First-principles data

At the PBEsol level, LiScZr2O6 (#146) (remark: without LO-TO splitting) shows a highest phonon wavenumber at q = 0 (without LO–TO splitting) of 738 1/cm.

According to HSEsol, ThBi (#166) has an average DOS within approximately ±0.2 eV of the Fermi level of 0.778 states/eV per atom and an average Fermi velocity of 6.949 10⁵ m/s.

According to rev-vdW-DF2, I2Br (#5) (under uniaxial strain of +1% in the [100] direction, other dimensions fixed) has an electron band mass of 0.71 mₑ.

At the rev-vdW-DF2 level, MoZrSnSe6 (P312) shows an incompressibility of 38 GPa.

According to PBEsol, BeMnS2 (#122) has a hole conductivity effective mass (directional harmonic mean) of 1.357 mₑ, a maximum atom-resolved spin moment of 3.920 μB and an optical transition energy (median) of 4.967 eV.

According to RPA@r2SCAN, PtSn (#221) (remark: doubtful: it includes the strain energy of another functional's geometry) has a formation energy from the elements of -0.25 eV/atom. In experiments on PtSn (P63/mmc), the formation enthalpy is -117.2 kJ/mol (298 K, direct calorimetry).

At the PBEsol level, Ti2Te (#63) shows a formation energy from the elements of -0.47 eV/atom.

According to vdW-DF3-opt1, Li3AuI4 (#38) has an electron band mass of 0.23 mₑ.

According to HSE06, K2VCl5Br (#107) (using the Tl2VCl5Br cell parameters) has a computed bandgap energy of 0.00 eV.

At the PET-OMAD-S (machine-learned potential) level, Zr3AlN (#63) shows a V/N of 17.1 Å³ per atom.

According to HISS, Sc2TeS (#166) (using the Y2TeS cell parameters) has a computed bandgap energy of 0.00 eV.

According to HSE06, Li3In (I4/mmm) (on the lattice of Pd3In) has a computed bandgap energy of 0.00 eV.